Crystal & Space group & Case & Functional & Remark & Result & experiment \\
\hline
graphite (C) & P6$_3$/mmc & 2D form, 1L & LDA & - & WF 4.55 eV & C (P63/mmc): work function 4.8 eV (film, 7 layers, Kelvin probe force microscopy in ultra-high vacuum) \\
monoclinic NaOH(010) slab & - & 6.7 Å thick film & PBE+D3(BJ) & doubtful: it includes the strain energy of another functional's geometry & surface energy σ 0.60 J/m² & - \\
SnBiSbTe$_4$ & R$\bar{3}$m & 2D form, 1L & rVV10 & - & theoretical E$_g$ 0.72 eV & - \\
MoSeTe & P63mc & sheet, 3 layers & r2SCAN+rVV10 & doubtful: the gap is so narrow that the bands may be crossed or inverted & theoretical E$_g$ 0.14 eV & - \\